Crystal	Space group	System	Functional	Remark	Volume [Å^3/atom]	experimental value
orthorhombic Cd₃Zn₃C₂Te₂	Cmm2, No. 35	-	PET-MAD-S 1.6 (machine-learned potential)	-	20	-
CdZnSe2	P3m1	-	GGA-PBEsol	-	25	-
Ti8Al4CN3	P-3m1	-1% biaxial strain in the (0001) plane	r2SCAN meta-GGA	-	13	-
C15b MgCu₄Sn	-	uniaxially strained by +0.75% along [110]	PET-OMAD-S (machine-learned potential)	-	14	-
tetragonal KMnP	P4/nmm, No. 129	biaxially strained by +3% in the (001) plane	PET-OMat-S (machine-learned potential)	not the ground state	27	unstrained KMnP (P4/nmm): volume = 23.36 Å³/atom (diffraction)
rhombohedral Ti₃NbCo₈	R3m, No. 160	-	MACE-MPA-0 (machine-learned potential)	-	13	-
rhombohedral InBi₃Te₃	R3m, No. 160	biaxially strained by +1% in the (0001) plane	PBE+D3(BJ)	-	32	-
trigonal InScO₃	P3m1, No. 156	-	DFT-LDA	-	11	-
cubic LiCaAgAl	F4̄3m, No. 216	under 7.5 GPa pressure	GGA-PBE	-	18	-
TiSi2O6	C222	at 2 GPa	MACE-MPA-0 (machine-learned potential)	-	16	-
tetragonal BaSrHf₂O₆	P4/mmm, No. 123	biaxially strained by -1% in the (100) plane	SevenNet-0 (machine-learned potential)	-	14	-
hexagonal TlLi₂CuS₂	P6̄m2, No. 187	-	PET-OMAD-S (machine-learned potential)	-	18	-
orthorhombic CuO₂	Cmcm, No. 63	under 10 GPa pressure	DFT-LDA	-	8	CuO2 (Fmmm) at ambient pressure: volume = 18.93 Å³/atom (diffraction)
RuRhCo2	Cmmm	-	PET-OMat-S (machine-learned potential)	-	12	-
cubic MnGe	P2₁3, No. 198	biaxially strained by +1.5% in the (001) plane	GGA-PBEsol	-	13	-
orthorhombic PbAl₂TiO₆	Imm2, No. 44	-	MACE-MPA-0+D3(BJ) (machine-learned potential)	-	10	-
cubic Ni₂AgTe₄	Fd3̄m, No. 227	-	GGA-PBEsol	-	23	-
monoclinic Cd₈S₃Se₅	P2/m, No. 10	-	DFT-LDA	-	21	-
hexagonal B₂NSb	P6̄m2, No. 187	-	rev-vdW-DF2	-	16	-
B8NAs4Sb3	P3m1	-	DFT-LDA	-	14	-
PbFCl-type SrFCl	-	biaxially strained by +2.4% in the (001) plane	PET-MAD-S 1.6 (machine-learned potential)	-	20	unstrained SrFCl (P4/nmm): volume = 19.74 Å³/atom (diffraction)
CdAs2O6	P-31m	-	RPBE	-	12	volume = 10.91 Å³/atom (293 K, diffraction)
Zr2HfSnTe8	P2/m	-	GGA-PBE	-	34	-
NbGa3	I4/mmm	-	GGA-PBE	-	16	volume = 15.69 Å³/atom (diffraction)
Cd6S3SeTe2	P3m1	+3% biaxial strain in the (11-20) plane	Stillinger-Weber (force field)	-	29	-
InSbS2	R-3m	-	GGA-PBE	-	26	-
rhombohedral MnTe	R3̄m, No. 166	-	SevenNet-0 (machine-learned potential)	-	24	MnTe (P63/mmc): volume = 25.25 Å³/atom (diffraction)
Th2N2Te	I4/mmm	-	SevenNet-0+D3(BJ) (machine-learned potential)	-	21	volume = 21.81 Å³/atom (diffraction)
hexagonal Ge₃C₂Si	P6₃/mmc, No. 194	-	r2SCAN meta-GGA	-	13	-
triclinic Zr₂Br₃Cl₅	P1, No. 1	biaxially strained by +1% in the (001) plane	DFT-LDA	-	27	-
orthorhombic Cs₂Ni₃P₂I₂	Fmm2, No. 42	-	PET-OMAD-S+D3(BJ) (machine-learned potential)	doubtful: it relaxed to a cell whose proportions differ from the given one's by over 8%	25	-
GaInNSb	P3m1	at 1 GPa	rVV10	-	21	-